C6HF5O (Cc): calculated and measured properties

Volume. Measurements give 12.02 Å³/atom (292 K, diffraction). Calculations give 11.04 Å³/atom with rVV10, 11.84 Å³/atom with HSE06+D3(BJ), 11.95 Å³/atom with PET-OMat-S+D3(BJ) (machine-learned potential), 11.13 Å³/atom with r²SCAN+D3(BJ)-ATM, 11.04 Å³/atom with r²SCAN+D3(BJ) and 10.12 Å³/atom with DFT-LDA.